Simulation summary

| crystal | space group | system | method | calculated band gap [eV] | experiment |
|---|---|---|---|---|---|
| KNaO8I2 | R-3m | - | LAK | 2.9 | - |
| MgZnSi2As4 | I-4 | -1.2% uniaxial strain along [110] | DFT-r2SCAN | 1.5 | - |
| ZrWS4 | P-6m2 | +2% biaxial strain in the (0001) plane, other dimensions held | PBE+D3(BJ) | 0.0 | - |
| SnSi3O8 | C2/m, monoclinic | - | PBE0 | 6.2 | - |
| wurtzite BeTe | P63mc | - | GW (G0W0 from PBE) | 3.1 | BeTe (zincblende, F-43m): band gap = 2.7 eV |
| β-Lu2Si2O7 | - | - | B3LYP | 6.7 | optical gap = 7.15 eV (10 K, exciton peak in synchrotron VUV luminescence excitation) |
| lead hafnium tin oxide Pb2HfSnO6 | I4mm, tetragonal | - | HSE06@PBE | 3.5 | - |
| CoMo | Pm-3m | on the lattice of WMo | revTPSS | 0.0 | - |